How well do first-principles methods describe Tl2Te3 (C2/c)?

Lattice thermal conductivity at 300 K: lab: 0.5 W/(m K) (thermal conductivity, polycrystal, lattice part, hot-pressed, approximate) | calculated: Slack's formula on r²SCAN's elastic constants 0.4 W/(m K)
Band gap: lab: 0.68 eV | calculated: an optimally tuned hybrid with spin-orbit coupling 0.80 eV; PBEsol 0.19 eV; GLLB-SC 1.34 eV; vdW-DF-cx 0.25 eV; DD-RSH-CAM with spin-orbit coupling 0.79 eV; r²SCAN 0.88 eV; HSE06 1.10 eV; DD-r²SCANH with spin-orbit coupling 0.69 eV; SG4 0.59 eV; GW (G₀W₀@HSE06) 1.19 eV; r²SCAN+rVV10 0.70 eV; HSEsol 0.79 eV
Formation energy: lab: -90.2 kJ/mol, or -0.187 eV per atom (formation enthalpy, at 298 K, by electromotive force measurements) | calculated: HSE06 -0.222 eV/atom; r²SCAN -0.234 eV/atom; r²SCAN+rVV10 -0.224 eV/atom; vdW-DF-cx -0.172 eV/atom; HSEsol -0.196 eV/atom